Formula & Symmetry & Case & expt. & Functional & Remark & Result \\
\hline
beta-tetraphosphorus pentasulfide & - & +1.8% shear, axes [100] and [010] & - & rev-vdW-DF2 & - & calculated smallest direct gap 2.092 eV \\
InAlAsSb & R3m & -0.5% uniaxial strain along [0001] & - & r2SCAN & - & volume 28.8 Å³/atom \\
NbCoCu & Imma & -1.6% equibiaxial strain in (001) & - & PBEsol & - & net magnetic moment 0.00 μB/atom \\
NbW$_2$CN$_2$ & Cm & +0.75% equibiaxial strain in (001) & - & PBEsol & - & density of states within about 0.2 eV of the Fermi level 0.304 states/eV per atom; energy relative to the unstrained cell 2.632 meV/atom; mean in-plane stress, positive in tension 5.501 GPa \\
NbMoN2 & Pmm2 & -1.2% biaxial strain in the (001) plane & - & PBEsol & - & density of states within about 0.2 eV of the Fermi level 0.373 states/eV per atom; energy relative to the unstrained cell 7.953 meV/atom; mean in-plane stress, positive in tension -10.04 GPa \\
diniobium pentoxide (Nb$_2$O$_5$) & Pmmn & - & Nb2O5 (orthorhombic, Pbam): band gap = 3.5 eV & HSE06@PBE & - & calculated smallest direct gap 4.788 eV \\
Mg2ZrTiO6 & P4/mmm & - & - & MACE-MPA-0 (machine-learned potential) & - & formation energy -2.59 eV/atom \\
W$_4$SSe$_7$ & P3m1 & -1.2% equibiaxial strain in (0001) & - & GFN1-xTB (tight binding) & doubtful & hole mass (harmonic mean over directions) 1.210 m_e \\
HfTiN$_2$ & P$\bar{6}$m2 & - & - & PET-MAD-S 1.6 (machine-learned potential) & - & shear modulus (Hill average) 189.2 GPa; Young's modulus (Hill average) 447.1 GPa; elastic constant C11 511.4 GPa; elastic constant C12 103.6 GPa; elastic constant C13 75.98 GPa; elastic constant C33 574.4 GPa \\
Al$_2$LaNaGe$_2$ & Pmm2 & - & - & PBEsol & - & formation energy -0.34 eV/atom \\
Cd$_3$Be$_3$SSe$_5$ & P3m1 & - & - & HSE06@PBE & - & calculated smallest direct gap 1.774 eV \\
K2Se3 & Cmc21 & -3% biaxial strain in the (010) plane & unstrained K2Se3 (Cmc21): volume = 30.89 Å³/atom (diffraction) & r2SCAN & - & volume 29.9 Å³/atom \\